formula & symmetry & case & experimental value & method & remark & result \\
\hline
Hf1 In4 Ti1 Zr4 & P4/m & - & - & PET-OMat-S (machine-learned potential) & - & average volume per atom 22.7 Å3/atom \\
Ge1 Ni6 Ti1 & P4/mmm & - & - & PET-OMat-S (machine-learned potential) & - & bulk modulus K 191 GPa \\
MnFe5Cd4 & P4/mmm & - & - & HSE06 & - & computed VBM–CBM gap 0.00 eV \\
Ba2SrAlO & P4/mmm & on the lattice of Ba2SrInO & - & LDA & - & computed VBM–CBM gap 0.00 eV \\
Hf1 Ni4 Ru1 & F-43m & - & - & PET-OMat-S (machine-learned potential) & - & formation energy per atom -0.28 eV per atom \\
Y3In3Se2S4 & P1 & - & - & PET-OMAD-S (machine-learned potential) & - & average volume per atom 25.6 Å3/atom \\
Cu3Au-type Ni3Sn & - & +0.5% (001) biaxial strain & - & PBEsol & - & mean Fermi speed 1.497 10⁵ m/s; strain energy per atom 0.461 meV atom⁻¹; avg. in-plane stress (+ = tension) 1.287 GPa \\
Ca3 Ga3 O14 Sb1 Si2 & P321 & +1.5% (0001) biaxial strain & - & PBEsol & - & conduction-band effective mass 0.44 m_e \\
Al1 Au1 Sc2 & P4/mmm & constrained to the Sc2AuIn lattice & - & PET-MAD-S 1.6 (machine-learned potential) & - & bulk modulus K 65 GPa \\
triclinic copper(II) tungstate & - & uniaxial strain ε = +1% along [001] & - & r2SCAN & - & distance from Cu to its farthest first-shell neighbor 2.002 Å; average strain perpendicular to the loading direction -0.198 % \\
As1 Bi3 Rh4 Ti4 & P-43m & - & - & LDA & - & median of the energy distribution of optical transitions 2.514 eV \\
Mn4 Nb1 W1 & P-3m1 & - & - & r2SCAN & - & cell parameter a 4.728 Å; lattice parameter c 7.758 Å; crystal density 10.98 g/cc; nearest-neighbor distance averaged over all atoms 2.457 Å; smallest first-neighbour distance of tungsten 2.718 Å; distance from W to its farthest first-shell neighbor 2.904 Å \\
Ba2 O8 P2 Sr1 & R-3m & - & - & SOGGA & - & computed VBM–CBM gap 5.35 eV \\
Cs2 F4 O2 Te1 & I4/mmm & at 1 gigapascals & - & B3PW91 & - & computed VBM–CBM gap 5.62 eV \\
Co3 W1 & Pm-3n & spin-restricted & - & HSE06 & - & computed VBM–CBM gap 0.00 eV \\
sulfur(IV) oxide & Aea2 & at 1 gigapascals & SO2 (Aea2) at ambient pressure: volume 18.45 Å³/atom (143 K, diffraction) & rev-vdW-DF2 & - & average volume per atom 16.0 Å3/atom \\
C1 F2 Y2 & P-3m1 & - & - & r2SCAN & - & computed VBM–CBM gap 1.44 eV \\
manganese monoxide & R-3m & (0001) biaxial strain, ε∥ = -3.6%, ε⊥ = 0 & - & r2SCAN & - & magnetic moment per atom 0.00 μB per atom \\
lithium hydrogen sulfide & Pmc21 & - & - & PBEsol+D3(BJ) & - & harmonic average of the effective mass of holes over crystal directions 0.913 m_e \\
CCdTS & Pmm2 & - & Cu2CdSnS4 (tetragonal, I-42m): band gap 1.4 eV & HSE06 & - & computed VBM–CBM gap 0.49 eV \\
Cu2 H1 O4 P1 & P1 & - & - & PBEsol & - & computed direct band gap 1.625 eV \\
Co1 Ga2 Hg1 Sr1 & P4/mmm & - & - & HSE06 & doubtful: it includes the strain energy of another functional's geometry & formation energy per atom -0.17 eV per atom \\
K2 Li1 Rb3 Sb2 & R-3m & - & - & LDA & - & computed direct band gap 0.613 eV \\
Yb1 Zn1 & Pm-3m & constrained to the YbPt lattice & - & MS0 & - & D(E) averaged from about 0.2 eV below to about 0.2 eV above EF 0.395 states/eV per atom; mean Fermi speed 7.888 10⁵ m/s \\
Zr2Ru6C & Fm-3m & - & - & r2SCAN & doubtful: two programs disagree under PBEsol & index of refraction n for 589 nm light 3.882; extinction coefficient k at 589 nm 2.646 \\
Co8 Ir2 Ni1 Pt1 & C2 & - & - & PET-OMat-S (machine-learned potential) & - & formation energy per atom 0.02 eV per atom \\
tin(II) sulfide & P4/nmm & initial space group Cmce & SnS (Pnma): formation enthalpy -23 kcal/mol & LDA & doubtful: it includes the strain energy of another functional's geometry & formation energy per atom -0.41 eV per atom \\
Ca4 Cl1 P1 Se2 & I4/mmm & - & - & r2SCAN & - & C33 80.59 GPa; C44 26.84 GPa; Hill-averaged Poisson ratio 0.220; isotropic aggregate VP 5.411 km s⁻¹; shear sound speed (polycrystalline) 3.243 km s⁻¹; Debye temperature derived from elastic moduli 362.1 K \\
lanthanum yttriate & R-3 & at 3 gigapascals & - & r2SCAN & - & average volume per atom 15.6 Å3/atom \\
CsCl-type ZnY & - & - & volume 22.90 Å³/atom (diffraction) & r2SCAN & - & average volume per atom 22.6 Å3/atom \\
Br6 Ca2 Li1 Na1 & R3 & constrained to the NaLiCa2Cl6 lattice & - & HSE06+BSE & - & binding energy E_bind of the lowest momentum-direct exciton 0.741 eV; real part of the complex refractive index at 589 nm with excitonic effects 2.004 \\
Bi1 Ta5 & Cmmm & constrained to the Zr5Bi lattice & - & HSE06 & - & computed VBM–CBM gap 0.00 eV \\